Calculated properties

1. VInO4-III: GGA-PBE atomic volume 14 Å³ per atom; vs measured: volume = 13.53 Å³/atom (diffraction)
2. Pd2BiKO4 [P4/mmm, #123]: r2SCAN+rVV10 atomic volume 14 Å³ per atom
3. AlBiNa4O6 [C2, #5]: r²SCAN atomic volume 12 Å³ per atom
4. CoSi2O5 [Cccm]: r2SCAN+U atomic volume 21 Å³ per atom
5. Rb3(BF4)F2 [P-421m]: r²SCAN atomic volume 19 Å³ per atom
6. BiTlP2S6 [P21, #4]: r2SCAN+rVV10 atomic volume 24 Å³ per atom; vs measured: volume = 23.81 Å³/atom (273 K, diffraction)
7. ZnLi4P2 [R3m, #160]: LAK atomic volume 14 Å³ per atom
8. VCrKF6 [I-4m2, #119]: r2SCAN+U atomic volume 15 Å³ per atom
9. Fe3Ni [Pm-3m]: r²SCAN atomic volume 12 Å³ per atom
10. Cs2TlTaSe4 [I-42m]: r2SCAN+rVV10 atomic volume 36 Å³ per atom
11. ReTaSi [Ima2, #46]: r²SCAN atomic volume 15 Å³ per atom
12. Co7Fe [R-3m, #166]: r²SCAN atomic volume 11 Å³ per atom
13. VFeN2 [P63/mmc, #194]: r²SCAN atomic volume 9 Å³ per atom
14. Zn6Cu6Ir3Sc2 [I4/mmm, #139]: r²SCAN atomic volume 14 Å³ per atom
15. Rh2PdMn3Te3 [Imm2, #44]: r²SCAN atomic volume 20 Å³ per atom
16. Ni7O8 [C2/m, #12]: r2SCAN+U atomic volume 9 Å³ per atom
17. Ag2PdCl6 [P-31m]: r²SCAN atomic volume 22 Å³ per atom
18. (H3O)Br·H2O [P1, #1]: optB86b-vdW atomic volume 12 Å³ per atom
19. ordered TlBr0.5Cl0.5 [R-3m, #166]: r2SCAN+rVV10 atomic volume 34 Å³ per atom
20. Fe7As [Im-3m, #229]: r²SCAN atomic volume 12 Å³ per atom
21. Be4NiFe2Si2 [I4/mmm, #139]: r²SCAN atomic volume 9 Å³ per atom
22. K3Ta3O12B2 [P-62m, #189]: r²SCAN atomic volume 13 Å³ per atom; vs measured: volume = 13.02 Å³/atom (diffraction)
23. ordered Rb1.5Na1.5GdBr6 [P1, #1]: r2SCAN+rVV10 atomic volume 33 Å³ per atom
24. Zn3Al2Te6 [P1]: HSEsol atomic volume 29 Å³ per atom
25. V2CrGaO6 [R3, #146]: r2SCAN+U atomic volume 10 Å³ per atom
26. CoCaN [P4/nmm, #129]: r²SCAN atomic volume 14 Å³ per atom
27. Si2NHCl6 [Cm, #8]: r2SCAN+D4 atomic volume 26 Å³ per atom
28. V2CAs2 [R-3m, #166]: r2SCAN+rVV10 atomic volume 15 Å³ per atom
29. NbMnF6 [P-1, #2]: r²SCAN atomic volume 15 Å³ per atom; vs measured: NbMnF6 (R-3): volume = 15.07 Å³/atom (4 K, diffraction)
30. HfTa4As4 [I4/m]: r²SCAN atomic volume 19 Å³ per atom
31. KGeTaS5 [P-1, #2]: r2SCAN+rVV10 atomic volume 24 Å³ per atom
32. ZnTlKCl4 [P21/m, #11]: r2SCAN+rVV10 atomic volume 28 Å³ per atom